{"formula": "orthorhombic ScNaCl4", "sg": "Pbcn", "case": "bromine substituting for chlorine (next to 1 Sc), site fraction 1/16", "xc": "HSEsol", "calculated largest spacing between adjacent energy levels near the Fermi level [eV]": 4.922, "calculated energy gap between occupied and unoccupied states [eV]": 4.922}
{"formula": "monoclinic NbSbO5", "sg": "Cc", "case": "neutral oxygen vacancy (next to 2 Sb), simulation box of 28 atoms", "xc": "HSE06@PBE", "calculated largest spacing between adjacent energy levels near the Fermi level [eV]": 2.640, "calculated energy gap between occupied and unoccupied states [eV]": 2.640}
{"formula": "rhombohedral CdCs2Se2O6", "sg": "R-3m", "xc": "PW91", "calculated largest spacing between adjacent energy levels near the Fermi level [eV]": 3.867, "calculated energy gap between occupied and unoccupied states [eV]": 3.867}
{"formula": "MgInAlO4", "sg": "R3m", "case": "Sc substituting for Mg, 1 in 4", "xc": "PBE", "calculated largest spacing between adjacent energy levels near the Fermi level [eV]": 2.389, "calculated energy gap between occupied and unoccupied states [eV]": 0.000}
{"formula": "monoclinic ordered In0.8Al0.2As", "sg": "Cm", "case": "neutral arsenic vacancy (site 1 of 5), simulation box of 30 atoms", "xc": "mBJ", "calculated largest spacing between adjacent energy levels near the Fermi level [eV]": 0.796, "calculated energy gap between occupied and unoccupied states [eV]": 0.000}
{"formula": "4H-SiC", "case": "neutral interstitial carbon, simulation box of 32 atoms", "xc": "HSE06", "calculated largest spacing between adjacent energy levels near the Fermi level [eV]": 1.486, "calculated energy gap between occupied and unoccupied states [eV]": 0.000, "net spin magnetisation per cell [Bohr magnetons]": 0.000, "highest spin magnetic moment among all atomic sites [Bohr magnetons]": 0.000, "experiment": "undoped SiC (4H polytype, P63mc): band gap 3.26 eV"}
{"formula": "BaO2", "sg": "Pnma", "xc": "PBE0", "calculated largest spacing between adjacent energy levels near the Fermi level [eV]": 5.876, "calculated energy gap between occupied and unoccupied states [eV]": 5.876}
{"formula": "monoclinic ordered Sb2S1.5Se1.5", "sg": "P2_1/m", "case": "cadmium substituting for antimony (6-fold site), x_Cd = 12.5%", "xc": "LDA", "calculated largest spacing between adjacent energy levels near the Fermi level [eV]": 0.663, "calculated energy gap between occupied and unoccupied states [eV]": 0.000, "experiment": "Sb2S1.5Se1.5 (alloy, Pnma): band gap 1.33 eV (nanostructure, optical absorption)"}
{"formula": "monoclinic Cd3S2Se", "sg": "Cm", "xc": "WC", "calculated largest spacing between adjacent energy levels near the Fermi level [eV]": 0.755, "calculated energy gap between occupied and unoccupied states [eV]": 0.755}
{"formula": "Na3SbO4", "sg": "P-43n", "case": "P substituting for Sb, 1 in 4", "xc": "PBEsol", "calculated largest spacing between adjacent energy levels near the Fermi level [eV]": 2.172, "calculated energy gap between occupied and unoccupied states [eV]": 2.172}
{"formula": "perovskite CdCsF3", "xc": "r2SCAN", "calculated largest spacing between adjacent energy levels near the Fermi level [eV]": 4.084, "calculated energy gap between occupied and unoccupied states [eV]": 4.084}
{"formula": "InGaAs2", "sg": "P1", "case": "neutral In-on-Ga antisite (site 1 of 3), 24-atom cell", "xc": "HSE06+D3(BJ)", "calculated largest spacing between adjacent energy levels near the Fermi level [eV]": 0.676, "calculated energy gap between occupied and unoccupied states [eV]": 0.676, "experiment": "Ga0.5In0.5As (alloy, F-43m): band gap 0.72 eV (polycrystal, 300 K, direct, n = 5e16 to 2.5e18 cm-3, photoconductivity)"}
{"formula": "monoclinic ordered WSe1.25S0.75", "sg": "Cm", "case": "neutral sulfur vacancy (site 1 of 3), simulation box of 24 atoms", "xc": "HSE03", "calculated largest spacing between adjacent energy levels near the Fermi level [eV]": 0.942, "calculated energy gap between occupied and unoccupied states [eV]": 0.942}
{"formula": "tetragonal AlGa2N3", "sg": "I-4m2", "case": "neutral aluminum vacancy, simulation box of 30 atoms", "xc": "PBEsol", "calculated largest spacing between adjacent energy levels near the Fermi level [eV]": 1.835, "calculated energy gap between occupied and unoccupied states [eV]": 0.427, "experiment": "AlGa2N3 (alloy, P63mc): band gap 4.09 eV (film, photoluminescence peak)"}
{"formula": "trigonal ordered Mg0.5Cd0.5Te", "sg": "P3m1", "case": "neutral magnesium vacancy, simulation box of 36 atoms", "xc": "r2SCAN", "remark": "doubtful: the moment doesn't fit the electron count, so bands are partly filled on this k-mesh", "calculated largest spacing between adjacent energy levels near the Fermi level [eV]": 1.712, "calculated energy gap between occupied and unoccupied states [eV]": 0.000}
{"formula": "As4S3Se3", "case": "sheet", "xc": "HSE06", "calculated largest spacing between adjacent energy levels near the Fermi level [eV]": 1.553, "calculated energy gap between occupied and unoccupied states [eV]": 1.553}
{"formula": "W2MoS5Te", "sg": "Cm", "case": "neutral S interstitial, 27-atom cell", "xc": "PBE", "calculated largest spacing between adjacent energy levels near the Fermi level [eV]": 1.062, "calculated energy gap between occupied and unoccupied states [eV]": 1.062}
{"formula": "rhombohedral Ta2LiKO6", "sg": "R3", "case": "neutral interstitial oxygen, simulation box of 30 atoms", "xc": "HSE06@PBE", "calculated largest spacing between adjacent energy levels near the Fermi level [eV]": 4.301, "calculated energy gap between occupied and unoccupied states [eV]": 4.301}
{"formula": "rhombohedral ordered Sc0.75Al0.25N", "sg": "R-3m", "case": "neutral scandium vacancy (site 1 of 2), simulation box of 32 atoms", "xc": "PBEsol", "remark": "doubtful: the moment doesn't fit the electron count, so bands are partly filled on this k-mesh", "calculated largest spacing between adjacent energy levels near the Fermi level [eV]": 0.597, "calculated energy gap between occupied and unoccupied states [eV]": 0.000}
{"formula": "tungstenite (WS2)", "sg": "P6_3/mmc", "case": "ε_biaxial = +2%, strain plane (0001)", "xc": "r2SCAN+rVV10", "calculated largest spacing between adjacent energy levels near the Fermi level [eV]": 0.912, "calculated energy gap between occupied and unoccupied states [eV]": 0.912, "experiment": "unstrained WS2 (2H, P63/mmc): band gap 1.35 eV"}
{"formula": "rhombohedral ordered ZnS0.5Se0.5", "sg": "R3m", "xc": "PBE+D3", "calculated largest spacing between adjacent energy levels near the Fermi level [eV]": 1.540, "calculated energy gap between occupied and unoccupied states [eV]": 1.540}
{"formula": "monoclinic Zn3Hg2S2Te3", "sg": "Cm", "case": "neutral sulfur vacancy (next to 1 Hg and 3 Zn), simulation box of 30 atoms", "xc": "HSE06", "calculated largest spacing between adjacent energy levels near the Fermi level [eV]": 0.812, "calculated energy gap between occupied and unoccupied states [eV]": 0.812}
{"formula": "rhombohedral ordered AlP0.2As0.8", "sg": "R3m", "xc": "HSE06", "calculated largest spacing between adjacent energy levels near the Fermi level [eV]": 2.078, "calculated energy gap between occupied and unoccupied states [eV]": 2.078}
{"formula": "hexagonal MoWSe2Te2", "sg": "P-6m2", "xc": "HSEsol", "calculated largest spacing between adjacent energy levels near the Fermi level [eV]": 1.200, "calculated energy gap between occupied and unoccupied states [eV]": 1.200}